Calculated properties

Calculations on Co3Si (P63/mmc) with LDA yield a magnetic moment per atom of 0.00 μB per atom.

With PBEsol, we obtain for the (010) surface of Na2CuO2 (Immm) (9.1 Å film) a magnetic moment per atom of 0.16 μB per atom.

With PBE, we obtain for the (10-10) facet of CdMnTe2 (P-3m1) (11.0 Å slab) (remark: not the ground state) a magnetic moment per atom of 1.21 μB per atom.

Calculations on a (101) film of NiFe (about 10 Å thick) with PBE yield a magnetic moment per atom of 1.64 μB per atom.

Calculations on a nanosheet of manganese phosphorus trisulfide with PBE (remark: not the ground state) yield a magnetic moment per atom of 0.96 μB per atom.

With PBE, we obtain for a thin (111)-oriented layer of Fe3Ge (~8 Å thick, outermost Fe replaced by Os) a magnetic moment per atom of 0.87 μB per atom.

Calculations on manganese aluminum boride MAB phase with TPSS yield a magnetic moment per atom of 0.18 μB per atom.

With PBE, we obtain for MnP2GeSe6 (C2) a magnetic moment per atom of 0.50 μB per atom.

Calculations on the (0 1 0) facet of CrFeB2 (Pmc2_1) (4.1 Å slab) with PBEsol (remark: doubtful) yield a magnetic moment per atom of 0.33 μB per atom.

With r²SCAN, we obtain for NiO (Fm-3m) (remark: not the ground state) a magnetic moment per atom of 1.00 μB per atom.

With PW91, we obtain for the (1 1 1) facet of iron (Fm-3m) (3.9 Å slab) (remark: doubtful) a magnetic moment per atom of 0.56 μB per atom.

With r²SCAN, we obtain for FeCoNi (I4mm) a magnetic moment per atom of 1.75 μB per atom. Experimentally, Fe0.3333Co0.3333Ni0.3333 (alloy, Fm-3m) has a saturation moment per atom of 1.7 μB (5 K, SQUID magnetometry).

With PBE, we obtain for the (11-20) facet of RhCo (P-6m2) (8.0 Å slab) a magnetic moment per atom of 1.34 μB per atom.

With PBE, we obtain for the (1 1 1) facet of MoCo3 (Pm-3m) (8.2 Å slab) a magnetic moment per atom of 0.34 μB per atom.

Calculations on the (1 1 0) facet of Fe2PtPd (Pmmm) (4.3 Å slab) with PBEsol yield a magnetic moment per atom of 1.74 μB per atom.

Calculations on the (0001) facet of gadolinium(III) oxide (R-3c) (10.1 Å slab) with PBEsol yield a magnetic moment per atom of 2.80 μB per atom.